With r²SCAN, we obtain for xenotime YPO4 (space group I41/amd) an average on-site harmonic force constant for yttrium of 252 N/m, an average on-site harmonic force constant for phosphorus of 1010 N/m and an average on-site harmonic force constant for oxygen of 341 N/m. Calculations on alpha-PbO2 (space group Pbcn) (at 600 K) with r²SCAN yield a 3rd-order/2nd-order force ratio in percent for thermal displacements with classical statistics of 24, a 100 × τ<sub>4ph</sub>⁻¹/τ<sub>total</sub>⁻¹ for heat-carrying modes of 10 and a coherence contribution to lattice thermal conductivity in percent of 10. Calculations on Rb3SbS3 (space group P213) with r²SCAN+rVV10 yield a frequency of the highest phonon mode of 343 cm-1, an ω<sub>LO</sub>,max at Γ of 343 cm-1, an average phonon frequency of 130 cm-1, a T<sub>D</sub> derived from the average phonon frequency of 249 K, a max. phononic bandgap width of 88 cm-1 and an E<sub>ZPE</sub> of 24.1 meV per atom. Calculations on Sb<sub>2</sub>AsSe<sub>2</sub> (space group C2/m) (T = 600 K) with r²SCAN+rVV10 yield a median v<sub>g</sub> (heat carriers, lowest-κ direction) of 1.1 km s⁻¹ and a median lifetime of heat-carrying phonons along the direction of lowest thermal conductivity of 12 ps. Calculations on Ga(SO<sub>4</sub>)F (space group C2/c) (T = 600 K) with r²SCAN yield a cutoff frequency for 50% of the phonon heat transport in 100 nm grains of 87 cm-1 and a cutoff frequency for 90% of the phonon heat transport in 100 nm grains of 344 cm-1. With r²SCAN+rVV10, we obtain for anti-Th3P4-type Pr<sub>4</sub>Bi<sub>3</sub> a one-dimensional r.m.s. amplitude of vibration of praseodymium atoms at 0 K of 0.039 Å and a one-dimensional r.m.s. amplitude of vibration of bismuth atoms at 0 K of 0.035 Å. Calculations on holes in SrAg2S2 (space group P-3m1) with r²SCAN with spin–orbit coupling yield an absolute Seebeck coefficient S(T = 900 K) at doping level N = 1e+18 cm⁻³ of 771 uV/K, an absolute Seebeck coefficient S(T = 900 K) at doping level N = 1e+19 cm⁻³ of 581 uV/K, an absolute Seebeck coefficient S(T = 900 K) at doping level N = 1e+20 cm⁻³ of 384 uV/K and an absolute Seebeck coefficient S(T = 900 K) at doping level N = 1e+21 cm⁻³ of 195 uV/K. With HSE06 with spin–orbit coupling, we obtain for electrons in Ba3SrCa2Te6 (space group C2/m) an absolute Seebeck coefficient S(T = 900 K) at doping level N = 1e+18 cm⁻³ of -624 uV/K, an absolute Seebeck coefficient S(T = 900 K) at doping level N = 1e+19 cm⁻³ of -426 uV/K, an absolute Seebeck coefficient S(T = 900 K) at doping level N = 1e+20 cm⁻³ of -233 uV/K and an absolute Seebeck coefficient S(T = 900 K) at doping level N = 1e+21 cm⁻³ of -79 uV/K. With r²SCAN, we obtain for Mg<sub>3</sub>Ni<sub>20</sub>P<sub>6</sub> (space group Fm-3m) a one-dimensional r.m.s. amplitude of vibration of magnesium atoms at 298 K of 0.087 Å, a one-dimensional r.m.s. amplitude of vibration of nickel atoms at 298 K of 0.080 Å and a one-dimensional r.m.s. amplitude of vibration of phosphorus atoms at 298 K of 0.065 Å. Calculations on PtSi (space group Cmcm) with PBEsol with spin–orbit coupling yield a plasma frequency of 3.0 eV, an RMS Fermi speed of 0.55 ×10⁶ m/s, a logarithmic moment ω<sub>ln</sub> of the Eliashberg function of 11 meV, a λ-weighted rms phonon frequency √⟨ω²⟩ of 22 meV, an electron-phonon coupling constant λ times mean square phonon energy of 100 meV² and a phonon energy ħω where cumulative λ(ω) reaches λ/2 of 10 meV. In the lab, PtSi (Pnma) shows a plasma energy of 3.69 eV (film, IR ellipsometry). Calculations on scheelite-type SrCrO<sub>4</sub> (T = 600 K) with r²SCAN yield a phonon thermal conductivity along the a axis of 1.7 W/m·K, a b-axis lattice thermal conductivity of 1.7 W/m·K and a lattice thermal conductivity along the c axis of 1.3 W/m·K. With r²SCAN, we obtain for 2H-LiNbS<sub>2</sub> a phonon contribution to the Helmholtz free energy (T = 50 K) of 51 meV per atom, a phonon contribution to the Helmholtz free energy (T = 100 K) of 50 meV per atom, a phonon contribution to the Helmholtz free energy (T = 200 K) of 41 meV per atom, a phonon contribution to the Helmholtz free energy (T = 298 K) of 23 meV per atom, a phonon contribution to the Helmholtz free energy (T = 600 K) of -71 meV per atom and a phonon contribution to the Helmholtz free energy (T = 1000 K) of -254 meV per atom. Calculations on Cd(OH)Cl (space group P6<sub>3</sub>mc) with r²SCAN yield a powder SHG coefficient of 1.52 pm/V, a largest second-harmonic generation d coefficient for all-parallel polarisations of 3.66 pm/V and a Miller's rule coefficient Δ of 0.111 pm/V. Calculations on CaAgSb (space group P6<sub>3</sub>mc) with r²SCAN+rVV10 yield a 298 K rms displacement ⟨u_c²⟩^(1/2) of calcium atoms of 0.098 Å, a r.m.s. amplitude of thermal vibration of Ca transverse to the c-axis at T = 298 K of 0.111 Å, a 298 K rms displacement ⟨u_c²⟩^(1/2) of silver atoms of 0.166 Å, a r.m.s. amplitude of thermal vibration of Ag transverse to the c-axis at T = 298 K of 0.107 Å, a 298 K rms displacement ⟨u_c²⟩^(1/2) of antimony atoms of 0.098 Å and a r.m.s. amplitude of thermal vibration of Sb transverse to the c-axis at T = 298 K of 0.089 Å. Calculations on La<sub>2</sub>ZnO<sub>4</sub> (space group Pnma) with r²SCAN yield a minimum Zn–O interatomic distance of 1.84 Å and a minimum La–O interatomic distance of 2.38 Å. Calculations on holes in Ba<sub>5</sub>As<sub>2</sub>O<sub>2</sub> (space group Ima2) with HSE06 with spin–orbit coupling yield an absolute Seebeck coefficient S(T = 900 K) at doping level N = 1e+18 cm⁻³ of 712 uV/K, an absolute Seebeck coefficient S(T = 900 K) at doping level N = 1e+19 cm⁻³ of 514 uV/K, an absolute Seebeck coefficient S(T = 900 K) at doping level N = 1e+20 cm⁻³ of 316 uV/K and an absolute Seebeck coefficient S(T = 900 K) at doping level N = 1e+21 cm⁻³ of 126 uV/K. With r²SCAN with spin–orbit coupling, we obtain for electrons in KMo3Se3 (space group P63/m) (remark: The undoped crystal's own electrons and holes change the coefficient by 10 μV/K or more up to 10²⁰ per cm³ at 300 K, up to 10²⁰ at 600 K and up to 10²¹ at 900 K, and the second set's often at heavier doping and lower temperature too. Those values hang on the overlap, and on giving electrons and holes the same relaxation time. r2SCAN can close a real gap. HSE06 gives these bands no gap) an absolute Seebeck coefficient S(T = 900 K) at doping level N = 1e+18 cm⁻³ of -7 uV/K, an absolute Seebeck coefficient S(T = 900 K) at doping level N = 1e+19 cm⁻³ of -7 uV/K, an absolute Seebeck coefficient S(T = 900 K) at doping level N = 1e+20 cm⁻³ of -7 uV/K and an absolute Seebeck coefficient S(T = 900 K) at doping level N = 1e+21 cm⁻³ of -14 uV/K. Calculations on electron transport in ordered ZnSnSb<sub>1.5</sub>P<sub>0.5</sub> (space group C2) with r²SCAN with spin–orbit coupling (remark: The undoped crystal's own electrons and holes change the coefficient by 10 μV/K or more up to 10¹⁹ per cm³ at 600 K and up to 10¹⁹ at 900 K, and the second set's often at heavier doping and lower temperature too. Those values hang on the gap, and on giving electrons and holes the same relaxation time. r2SCAN usually makes a gap too narrow. HSE06 gives these bands a gap of 0.55 eV) yield an absolute Seebeck coefficient S(T = 300 K) at doping level N = 1e+18 cm⁻³ of -317 uV/K, an absolute Seebeck coefficient S(T = 300 K) at doping level N = 1e+19 cm⁻³ of -153 uV/K and an absolute Seebeck coefficient S(T = 300 K) at doping level N = 1e+20 cm⁻³ of -58 uV/K. Calculations on Ca<sub>5</sub>CoO<sub>6</sub> (space group C2/m) with r²SCAN+U yield a one-dimensional r.m.s. amplitude of vibration of calcium atoms at 0 K of 0.044 Å, a one-dimensional r.m.s. amplitude of vibration of cobalt atoms at 0 K of 0.048 Å and a one-dimensional r.m.s. amplitude of vibration of oxygen atoms at 0 K of 0.058 Å. Calculations on Al2CO (space group P-4m2) (at 600 K) with r²SCAN yield a lattice thermal conductivity of 22 W/m·K, a lattice thermal conductivity κ<sub>l</sub> in the absence of isotopic disorder of 22 W/m·K, a κ<sub>L</sub> at 100 nm grain size of 17 W/m·K, a phonon thermal diffusivity of 6.6 mm²/s, a volumetric heat capacity at constant volume of 3.30 MJ/(m³ K) and an anharmonic phonon linewidth as a percentage of phonon frequency (weighted by heat capacity) of 1.7. Calculations on CdIn<sub>4</sub>Sb<sub>4</sub>Se (space group R3m) with HSE06 with spin–orbit coupling yield an a-axis electrical conductivity per relaxation time σ/τ of the undoped material at room temperature of 0.11 ×10¹⁸ per Ω m s, an a-axis electrical conductivity per relaxation time σ/τ of the undoped material at 600 K of 0.55 ×10¹⁸ per Ω m s and an a-axis electrical conductivity per relaxation time σ/τ of the undoped material at 900 K of 1.2 ×10¹⁸ per Ω m s. With r²SCAN+U, we obtain for Mg3FeSi2O8 (space group Pmc21) (at 300 K) a phonon thermal conductivity along the a axis of 8.9 W/m·K, a b-axis lattice thermal conductivity of 9.2 W/m·K and a lattice thermal conductivity along the c axis of 4.9 W/m·K. With r²SCAN+rVV10, we obtain for NiGeSe<sub>3</sub> (space group C2/m) a Ni a-axis RMS displacement at 298 K of 0.135 Å, an rms displacement of Ni along the b axis at 298 K of 0.087 Å, a 298 K rms displacement ⟨u_c²⟩^(1/2) of nickel atoms of 0.118 Å, a Ge a-axis RMS displacement at 298 K of 0.136 Å, an rms displacement of Ge along the b axis at 298 K of 0.091 Å and a 298 K rms displacement ⟨u_c²⟩^(1/2) of germanium atoms of 0.124 Å. Calculations on electron transport in Ba<sub>2</sub>Ca<sub>3</sub>Bi<sub>4</sub> (space group P2<sub>1</sub>/c) with r²SCAN with spin–orbit coupling (remark: The undoped crystal's own electrons and holes change the coefficient by 10 μV/K or more up to 10¹⁸ per cm³ at 300 K, up to 10²⁰ at 600 K and up to 10²⁰ at 900 K, and the second set's often at heavier doping and lower temperature too. Those values, of which some even have their sign reversed, hang on the gap, and on giving electrons and holes the same relaxation time. r2SCAN usually makes a gap too narrow. HSE06 gives these bands a gap of 0.31 eV) yield an absolute Seebeck coefficient S(T = 300 K) at doping level N = 1e+18 cm⁻³ of -302 uV/K, an absolute Seebeck coefficient S(T = 300 K) at doping level N = 1e+19 cm⁻³ of -384 uV/K, an absolute Seebeck coefficient S(T = 300 K) at doping level N = 1e+20 cm⁻³ of -216 uV/K and an absolute Seebeck coefficient S(T = 300 K) at doping level N = 1e+21 cm⁻³ of -87 uV/K.